Simulation summary

r²SCAN predicts that Zn4SiN4 in I-4 has a formation energy of -0.39 eV per atom.
r2SCAN+rVV10 predicts that FeBSe3 in P-1 has a formation energy of -0.22 eV per atom.
r2SCAN+rVV10 predicts that In2AlAsP2 in I-4m2 has a ρ of 4.46 g cm⁻³, an energy relative to the most stable decomposition products of 28 meV atom⁻¹ and a cohesive energy (E_coh) of 3.65 eV per atom.
r²SCAN predicts that the niobium oxyphosphate(310) surface in C2221 (remark: perhaps lowered by a distortion) has a surface energy per unit area of 0.24 J/m^2.
r²SCAN predicts that MgTiNb2 in P4/nmm has a formation energy of 0.04 eV per atom.
r2SCAN+D4 predicts that tellurium dioxide in Fm-3m has a volume per atom of 12.6 Å³ per atom. In experiments on TeO2 (P41212), the volume is 14.66 Å³/atom (diffraction).
r2SCAN+rVV10 gives gallium arsenate in P21/c a formation energy of -1.71 eV per atom. In experiments on GaAsO4 (P3121), the formation enthalpy is -240.6 kcal/mol (298 K).
r2SCAN+rVV10 gives BaAgSb in P63/mmc a formation energy of -0.93 eV per atom.
r2SCAN+D4 gives the TeS(10-10) surface in P3121 a surface energy per unit area of 0.16 J/m^2.
r2SCAN+rVV10 predicts that Ru2SiO7 in C2221 has a magnetization M of 0.00 μB per atom.
r²SCAN gives ordered Sc0.8Al0.2N in P63/mmc a volume per atom of 10.8 Å³ per atom.
r²SCAN predicts that the (10-11) surface of Ga2IrO6 in P321 has an E_vac − E_VBM of 6.91 eV.
r²SCAN predicts that Hf3WN6 in Ia-3 has a ρ of 10.94 g cm⁻³, an energy relative to the most stable decomposition products of 36 meV atom⁻¹ and a cohesive energy (E_coh) of 7.02 eV per atom.
HSE gives Rb3CdO2(NO3) in C2/c a theoretical band gap of 2.57 eV.
r²SCAN predicts that PrZn3WN5 in P21 has a formation energy of -0.58 eV per atom.
r²SCAN gives FeNi2Pt2 in Cmmm a largest local moment of 3.19 Bohr magnetons, a net magnetization of 0.99 T, a modulus of the electron spin polarization P(EF) of 56 % and an energy by which FM order is favored over the best competing order of 32 meV per magnetic atom.
r2SCAN+rVV10 predicts that AlNbIrTe5 in P21/m has a magnetization M of 0.00 μB per atom.
HSEsol gives RbPaS3 in Pm-3m a theoretical direct band gap of 2.16 eV, a theoretical electronic band gap Eg with SOC included of 1.93 eV, a ρ of 4.88 g cm⁻³ and an energy relative to the most stable decomposition products of 16 meV atom⁻¹.
r2SCAN+rVV10 predicts that Sn3NbTe5 in P3 has a volume per atom of 31.1 Å³ per atom.
r2SCAN+U predicts that GdLuY2RuBr5 in P1 has an incompressibility of 22 GPa.
r²SCAN gives NbRu6Ga5 in Cmmm a formation energy of -0.44 eV per atom.
r²SCAN predicts that Zr6MnRu3Zn2O2 in R-3m has a largest local moment of 3.42 Bohr magnetons, a net magnetization of 0.00 T, a modulus of the electron spin polarization P(EF) of 0.00 % and an energy by which FM order is favored over the best competing order of -37 meV per magnetic atom.
r2SCAN+rVV10 gives CuInSn2SiN4 in Cc a volume per atom of 15.0 Å³ per atom.
HSE06, with r2SCAN's spin-orbit correction gives TeS7 in P21/c (light: 450, lifetime: 1, gap: HSE06, bands: semilocal) a theoretical band gap Eg in the photovoltaic cell of 2.49 eV.
r2SCAN+rVV10 predicts that Pb5O4 in P4/nmm has a formation energy of -1.12 eV per atom.
r2SCAN+rVV10 gives Cu5GaO3S in Cmc21 a ρ of 6.12 g cm⁻³, an energy relative to the most stable decomposition products of 149 meV atom⁻¹ and a cohesive energy (E_coh) of 4.25 eV per atom.
r²SCAN predicts that Pd in Cmcm (no spin) has a ρ of 11.74 g cm⁻³, a cohesive energy (E_coh) of 4.06 eV per atom and an electronic density of states at the Fermi level N(EF) of 2.209 per eV per atom. When Pd (Fm-3m) is measured, the density is 12 g/cm³ (near STP) and the cohesive energy is 90.4 kcal/mol.
r²SCAN predicts that Ta2MnB4 in Immm has a largest local moment of 3.17 Bohr magnetons, a net magnetization of 0.00 T, a modulus of the electron spin polarization P(EF) of 0.00 % and an energy by which FM order is favored over the best competing order of -18 meV per magnetic atom.
r²SCAN predicts that BiRuTcO6 in P-31c has a shear modulus of 57 GPa and a Young's modulus (Y) of 152 GPa.
r²SCAN gives the Ti2Co2In(111) surface in P4/mbm a surface energy per unit area of 1.83 J/m^2.
r2SCAN+U predicts that Cu3O2(O2) in P-1 has a largest local moment of 0.63 Bohr magnetons, a net magnetization of 0.00 T and an energy by which FM order is favored over the best competing order of -47 meV per magnetic atom.
r²SCAN predicts that ZnGeC in P-1 has a formation energy of 0.06 eV per atom.